Computed values

Formula	Symmetry	Case	experiment	Functional	Remark	Result
ScZnAlO4	R3m	-3.6% uniaxial strain along [0001]	-	PET-OMat-S (machine-learned potential)	-	lattice thermal conductivity at room temperature, averaged over x, y and z 9.680 W m-1 K-1; κ$_L$ (⊥ c, 300 K) 12.18 W m-1 K-1; κ$_L$ along the c axis at room temperature 4.683 W m-1 K-1; mean κ$_{lat}$ of the monoisotopic crystal at room temperature 9.841 W m-1 K-1
ordered CdAs$_{0.5}$P$_{1.5}$	C2	-	-	r²SCAN	-	lattice thermal conductivity at room temperature, averaged over x, y and z 4.574 W m-1 K-1; mean κ$_{lat}$ of the monoisotopic crystal at room temperature 4.634 W m-1 K-1
CdHg$_2$S$_3$	P3m1	-	-	PET-OMAD-S (machine-learned potential)	-	lattice thermal conductivity at room temperature, averaged over x, y and z 0.995 W m-1 K-1; κ$_L$ (⊥ c, 300 K) 1.143 W m-1 K-1; κ$_L$ along the c axis at room temperature 0.701 W m-1 K-1; mean κ$_{lat}$ of the monoisotopic crystal at room temperature 1.002 W m-1 K-1
zincblende ZnTe	-	-	thermal conductivity 18 W/(m K) (300 K)	GGA-PBEsol	-	lattice thermal conductivity at room temperature, averaged over x, y and z 22.72 W m-1 K-1; mean κ$_{lat}$ of the monoisotopic crystal at room temperature 23.99 W m-1 K-1
ordered Cd$_{0.75}$Zn$_{0.25}$Se	P$\bar{4}$3m	-	-	PET-MAD-S 1.6 (machine-learned potential)	-	lattice thermal conductivity at room temperature, averaged over x, y and z 5.949 W m-1 K-1; mean κ$_{lat}$ of the monoisotopic crystal at room temperature 6.055 W m-1 K-1
SiO2	Pnma	-	SiO2 (amorphous, fused silica): thermal conductivity 1.4 W/(m K) (bulk)	r²SCAN	-	lattice thermal conductivity at room temperature, averaged over x, y and z 22.81 W m-1 K-1; mean κ$_{lat}$ of the monoisotopic crystal at room temperature 22.90 W m-1 K-1
MgCN2	C2/m	-	-	GGA-PBEsol	doubtful: two programs disagree under PBEsol	lattice thermal conductivity at room temperature, averaged over x, y and z 25.55 W m-1 K-1; mean κ$_{lat}$ of the monoisotopic crystal at room temperature 26.28 W m-1 K-1
normal spinel MgAl$_2$O$_4$	-	[110] axis strained uniaxially by +1.6%	unstrained MgAl2O4 (spinel, Fd-3m): thermal conductivity 14.6 W/(m K) (300 K)	PET-MAD-S 1.6 (machine-learned potential)	-	lattice thermal conductivity at room temperature, averaged over x, y and z 31.09 W m-1 K-1; mean κ$_{lat}$ of the monoisotopic crystal at room temperature 31.47 W m-1 K-1